Simulation summary

At the PET-MAD-S 1.6 (machine-learned potential) level, Pb<sub>7</sub>S<sub>2</sub>Se<sub>5</sub> [No. 71] shows a lowest optical-branch frequency at the BZ center (negative for an imaginary mode) of -41.65 1/cm.

According to rev-vdW-DF2, WMo6C7 [P-6m2] (at 6 GPa) has a D(E) averaged from about 0.4 eV below to about 0.4 eV above E<sub>F</sub> of 0.213 states/eV per atom.

At the DFT-PBE level, La2YAl3O9 [P4/mmm] shows a formation energy of -3.23 eV per atom.

At the DFT-PBEsol level, Ti3VO8 [C222] shows a length of lattice vector a of 5.331 Å, a length of lattice vector b of 9.465 Å, a lattice parameter c of 5.333 Å, a crystallographic density D<sub>x</sub> of 3.981 g/cm^3, a nearest-neighbor distance averaged over all atoms of 1.919 Å and a minimum first-shell coordination distance d<sub>min</sub> of V of 1.903 Å.

According to DFT-PBEsol, CuLiO<sub>2</sub> [No. 12] (at 10 gigapascals) (remark: without LO-TO splitting) has a maximum zone-center phonon frequency (no LO-TO splitting) of 662 1/cm.

According to DFT (LDA), Ga<sub>2</sub>SeS [No. 187] has a m<sub>e</sub>* of 0.14 m0.

According to DFT-PBE, BaReO3 [Pm-3m] (+1.5% biaxial strain in the (111) plane) has a length of lattice vector a of 4.070 Å, a crystallographic density D<sub>x</sub> of 9.155 g/cm^3, a nearest-neighbor distance averaged over all atoms of 2.198 Å, a minimum first-shell coordination distance d<sub>min</sub> of Re of 2.035 Å, a longest Re–neighbour distance in the first coordination sphere of 2.035 Å and a strain perpendicular to the (111) plane of -1.325 %.

According to optB88-vdW, VTi<sub>4</sub>C<sub>5</sub> [No. 166] (remark: doubtful: it includes the strain energy of another functional's geometry) has a formation energy of -0.95 eV per atom.

According to PET-MAD-S 1.6 (machine-learned potential), InScAl4N6 [P3m1] has a Hill shear modulus of 85.23 GPa, a Hill Young's modulus E<sub>H</sub> of 220.6 GPa, an elastic stiffness coefficient c<sub>11</sub> of 308.1 GPa, an elastic stiffness coefficient c<sub>12</sub> of 116.0 GPa, an elastic stiffness coefficient c<sub>13</sub> of 110.0 GPa and an elastic stiffness coefficient c<sub>33</sub> of 321.6 GPa.

At the DFT-PBEsol level, CuCoZr<sub>2</sub> [No. 6] (remark: without LO-TO splitting) shows a maximum zone-center phonon frequency (no LO-TO splitting) of 237 1/cm.

According to DFT-PBEsol, Sn<sub>2</sub>CdSe<sub>2</sub>Te [No. 5] (ordering with C2 symmetry, 50% of pairs unlike) has a formation energy of -0.38 eV per atom.

According to CHGNet 0.3.0 (machine-learned potential), W<sub>2</sub>Nb [No. 69] has a volume of 16.8 A^3/atom.

At the PET-OMat-S (machine-learned potential) level, cubic Laves phase Pd<sub>2</sub>Ca shows a formation energy of -0.71 eV per atom.

According to DFT-PBE, lithium oxide [No. 225] (remark: without LO-TO splitting) has a maximum zone-center phonon frequency (no LO-TO splitting) of 520 1/cm. When it is measured, the highest zone-centre phonon is 520 cm⁻¹ (antifluorite, powder, Raman spectroscopy).

At the rigid-ion Morse (force field) level, Ti<sub>3</sub>ZrO<sub>8</sub> [No. 65] ([100]–[010] shear strain: +4.5%) shows an E<sub>strained</sub> − E<sub>unstrained</sub> of 5.556 meV/atom and a shear stress of 3.581 GPa.

At the DFT-PBEsol level, PtZr<sub>3</sub>Si<sub>4</sub> [No. 6] shows a crystallographic density D<sub>x</sub> of 7.133 g/cm^3, a nearest-neighbor distance averaged over all atoms of 2.539 Å, a length of lattice vector a of 5.224 Å, a length of lattice vector b of 3.838 Å, a lattice parameter c of 6.823 Å and a β (conventional cell) of 98.57 degrees.